cubic CsClO4: theory against experiment

Volume
- calculated, PBEsol: 20.17 Å³/atom
- calculated, MACE-MPA-0 (machine-learned potential): 22.15 Å³/atom
- calculated, PBEsol+D3(BJ): 18.77 Å³/atom
- calculated, PW91: 20.86 Å³/atom
- calculated, PBE: 22.01 Å³/atom
- calculated, revPBE: 23.17 Å³/atom
- calculated, rev-vdW-DF2: 20.59 Å³/atom
- calculated, HSE06: 21.29 Å³/atom
- calculated, PET-MAD-S 1.6 (machine-learned potential): 20.16 Å³/atom
- calculated, r²SCAN-L: 19.97 Å³/atom
- calculated, r2SCAN: 20.5 Å³/atom
- calculated, PET-OMat-S+D3(BJ) (machine-learned potential): 20.9 Å³/atom
- calculated, LDA: 18.05 Å³/atom
- calculated, SevenNet-l3i5 (machine-learned potential): 21.96 Å³/atom
- experiment: 21.01 Å³/atom (diffraction)

Lattice constant a
- calculated, r2SCAN: 7.865 Å
- calculated, PBE: 8.083 Å
- calculated, HSE06: 7.994 Å
- experiment: 7.97 Å (cubic, high-temperature phase, above 220 C)
- experiment: 8 Å (H0_5, high-temperature cubic form, above 230 C)